First-principles data

Compound  Space group  System  experiment  Functional  Remark  Result
YAB (YAB)  -  -  -  PBEsol, Reuss's bound, as under hydrostatic pressure  -  bulk elastic modulus 187 GPa
Fe2(SeO3)3  P63/m  -  -  HSE06+D3  D3 may have made this false  calculated smallest direct gap 3.73 eV
TlCr5Se8  C2/m  -  -  PBE+D3  D3 may have made this false; in its own antiferromagnetic order  net magnetization 0.00 Bohr magnetons per atom
rhodium(III) sulfide  No. 60  geometry: r2SCAN  band gap 0.8 eV (300 K, thermal activation)  LAK  -  calculated electronic band gap 0.71 eV
double perovskite barium magnesium tungstate  -  -  highest zone-centre phonon 807 cm⁻¹ (300 K, Raman spectroscopy)  LDA  without LO-TO splitting  highest Γ-point phonon frequency 825 cm-1
β-dimolybdenum nitride  -  -  -  PBE0  -  net magnetization 0.00 Bohr magnetons per atom
YAG (Y3Al5O12)  Ia-3d  -  volume 10.82 Å³/atom (296 K, diffraction)  r²SCAN  -  average volume per atom 10.8 Å³/atom
BaSm$_{2}$ZnO$_{5}$  No. 62  -  -  r²SCANh  4f levels left out  calculated electronic band gap 4.37 eV
B2 ScIr  Pm-3m  -  -  optB86b-vdW  -  net magnetization 0.00 Bohr magnetons per atom
zincblende boron antimonide  -  -  -  HSEsol  -  unit-cell edge length a 5.196 Å
pentaniobium trisilicide  No. 140  -  a = 10.026, c = 5.071 Å (β, W5Si3 type)  r²SCAN  -  unit-cell edge length a 6.582 Å; unit-cell parameter c 11.873 Å
monoclinic lanthanum vanadate  -  -  volume 13.91 Å³/atom (diffraction)  r²SCAN  -  average volume per atom 14.0 Å³/atom